At the r²SCAN level, orthorhombic GaPY2 (space group Cmcm) shows a shear modulus of elasticity of 51 GPa and an elastic modulus of 125 GPa.
According to GGA-PBEsol, VSi2 (space group I4/mmm) has a shear modulus of elasticity of 136 GPa and an elastic modulus of 329 GPa. Experiment gives VSi2 (P6222) a shear modulus of 147.9 GPa (single crystal, Hill average of measured single-crystal elastic constants) and a Young's modulus of 342.6 GPa (single crystal, Hill average of measured single-crystal elastic constants).
According to r²SCAN+rVV10, Ag2MgGeTe4 (space group R-3m) has a shear modulus of elasticity of 20 GPa and an elastic modulus of 54 GPa.
At the r²SCAN+rVV10 level, Cs2RbAg2GaS4 (space group P21/c) shows a shear modulus of elasticity of 7 GPa and an elastic modulus of 19 GPa.
At the r²SCAN+rVV10 level, rhombohedral As2KPZn4 (space group R-3m) shows a shear modulus of elasticity of 32 GPa and an elastic modulus of 80 GPa.
According to r²SCAN, La3PdGa3Si2 (space group P-62m) has a shear modulus of elasticity of 49 GPa and an elastic modulus of 123 GPa.
At the r²SCAN+U level, 9R-BaMnO3 shows a shear modulus of elasticity of 68 GPa and an elastic modulus of 170 GPa.
According to r²SCAN, trigonal Ga3Ni2 (space group P-3m1) has a shear modulus of elasticity of 77 GPa and an elastic modulus of 196 GPa.
At the r²SCAN level, inverse spinel Co2MgO4 (space group Imma) shows a shear modulus of elasticity of 81 GPa and an elastic modulus of 214 GPa.
At the r²SCAN level, monoclinic LiNi6O7 (space group C2/m) shows a shear modulus of elasticity of 96 GPa and an elastic modulus of 248 GPa.
According to r²SCAN+rVV10, MgAlNOF6 (space group Ima2) has a shear modulus of elasticity of 39 GPa and an elastic modulus of 95 GPa.
At the r²SCAN+rVV10 level, pyrite-type MnTe2 (space group Pa-3) shows a shear modulus of elasticity of 29 GPa and an elastic modulus of 71 GPa.
According to r²SCAN+U, tetragonal Cu4GeO4 (space group P4_2/nmc) has a shear modulus of elasticity of 17 GPa and an elastic modulus of 45 GPa.
At the r²SCAN level, orthorhombic NO2SrW (space group Pmma) shows a shear modulus of elasticity of 115 GPa and an elastic modulus of 294 GPa.
At the r²SCAN level, monoclinic Mg2O8Pt3 (space group C2/m) shows a shear modulus of elasticity of 53 GPa and an elastic modulus of 141 GPa.
According to r²SCAN, hexagonal Fe3GaTe2 (space group P6_3/mmc) has a shear modulus of elasticity of 18 GPa and an elastic modulus of 45 GPa.
At the r²SCAN+rVV10 level, trigonal In4KSnTe6 (space group P-3m1) shows a shear modulus of elasticity of 18 GPa and an elastic modulus of 46 GPa.
At the r²SCAN+rVV10 level, PbPtSe (space group Pca21) shows a shear modulus of elasticity of 50 GPa and an elastic modulus of 130 GPa.
At the r²SCAN level, hexagonal CdLa6Y (space group P-6) shows a shear modulus of elasticity of 10 GPa and an elastic modulus of 27 GPa.
According to r²SCAN+rVV10, tetragonal Cu2Se (space group P42_12) has a shear modulus of elasticity of 24 GPa and an elastic modulus of 58 GPa.
At the r²SCAN level, orthorhombic N2OZr6 (space group Pnnm) shows a shear modulus of elasticity of 93 GPa and an elastic modulus of 235 GPa.
According to r²SCAN+rVV10, orthorhombic Cu2Ge3Li6Zn (space group Imm2) has a shear modulus of elasticity of 49 GPa and an elastic modulus of 117 GPa.
At the r²SCAN level, cubic CdNb12Sb3 (space group Fm-3) shows a shear modulus of elasticity of 51 GPa and an elastic modulus of 140 GPa.
At the r²SCAN+rVV10 level, hexagonal MoN4Si2 (space group P6_3/mmc) shows a shear modulus of elasticity of 99 GPa and an elastic modulus of 240 GPa.